Calculated properties

## LaTlSe2 in R-3m, No. 166
HSE06 results
calculated energy band gap: 2.08 eV

## MgScCrS4 in Imma
HSE06 results
calculated energy band gap: 2.52 eV

## ordered Hg0.25Cd0.75Se in P6_3mc, No. 186
r2SCAN+rVV10 results
calculated energy band gap: 0.62 eV

## Be2GeO4 in R-3, No. 148
r2SCAN results
calculated energy band gap: 4.96 eV

## PbMg2As2 in Pnma, No. 62
HSE06 with spin-orbit coupling results
calculated energy band gap: 0.83 eV

## Sn2OF2 in C2/m, No. 12
G0W0 with spin-orbit coupling results
calculated energy band gap: 4.62 eV

## HfTe2O6 in P2_1/c, No. 14
G0W0 with spin-orbit coupling results
calculated energy band gap: 5.67 eV

## Bi2Rb6O in R-3, No. 148
r2SCAN results
calculated energy band gap: 0.26 eV

## InAgSiSe4 in I-4, No. 82
r2SCAN+rVV10 results
calculated energy band gap: 0.89 eV

## CuTlSe4 in P2_12_12_1, No. 19
DD-r2SCANH with spin-orbit coupling results
calculated energy band gap: 1.14 eV

## Ta2SrSi4O14 in Pc, No. 7
HSEsol results
calculated energy band gap: 5.70 eV

## Hg2CdAsF7 in P31c, No. 159
HSE06 results
calculated energy band gap: 2.34 eV

## Al7O23P5 in P1, No. 1
HSE06 results
calculated energy band gap: 7.18 eV

## Li2O2 in C2/m
HSE06 results
calculated energy band gap: 4.90 eV
observed: Li2O2 (P63/mmc): optical gap 3.0 eV (powder, 295 K, UV/Vis diffuse reflectance)

## SbAsTe3 in R3m
HSE06 results
calculated energy band gap: 0.48 eV

## Y2ThSi12O4 in R-3m
HSE06 results
calculated energy band gap: 1.29 eV

## Mg12Ti3CO13N in P3m1
r2SCAN results
calculated energy band gap: 0.00 eV

## CdCu2GeTe2S2 in C2, No. 5
r2SCAN results
calculated energy band gap: 0.39 eV

## Li2CaAs in R3m
r2SCAN results
calculated energy band gap: 0.44 eV

## BaSiI in Pmm2, No. 25
r2SCAN results
calculated energy band gap: 0.87 eV

## Cu3Na3SeS2 in Cmcm, No. 63
HSE06 results
calculated energy band gap: 1.48 eV

## beta-sodium borohydride in P4_2/nmc, No. 137
r2SCAN+rVV10 results
calculated energy band gap: 6.74 eV

## Al3Si2 in Pmma, No. 51
PBEsol results
calculated energy band gap: 0.00 eV

## CdAg2SiTe4 in I-42m, No. 121
HSE06+D3 results
calculated energy band gap: 1.24 eV